ScNi2 (space group Fd-3m) was studied in HSEsol, where its a-axis length equals 6.796 angstrom. Experimentally, it has a = 6.906 Å (diffraction).

Within HSEsol, 1T-CrTe2 (space group P-3m1) is found to have an a-axis length of 3.839 angstrom and a cell length c of 5.905 angstrom. In the lab, it shows a = 3.782, c = 6.02 Å (single crystal, 120 K, single-crystal X-ray diffraction).

Within r²SCAN0, Pb4(BO3)2(SO4) (space group P2_1/c) is found to have an a-axis length of 6.983 angstrom, a cell length b of 15.831 angstrom, a cell length c of 9.525 angstrom and a β of 109.65 °.

lanthanum orthoferrite (LaFeO3) was studied in AM05, where its a-axis length equals 5.394 angstrom, its cell length b equals 7.635 angstrom and its cell length c equals 5.433 angstrom. Measurements on it find a = 5.565, b = 7.855, c = 5.556 Å (orthorhombic perovskite, Pnma setting, powder X-ray diffraction, on the paper's own axes).